Computed values

- monoclinic Al2NiZnZr2 [C2/m], -3% biaxial strain in the (001) plane, other dimensions held: optB88-vdW density of states within about 0.2 eV of the Fermi level 0.682 states/eV per atom
- zinc blende BP [F-43m]: GGA-PBE bulk modulus 161 GPa; vs experiment: bulk modulus 179 GPa (cubic zinc-blende, single crystal, 300 K, single-crystal synchrotron XRD in diamond anvil cell)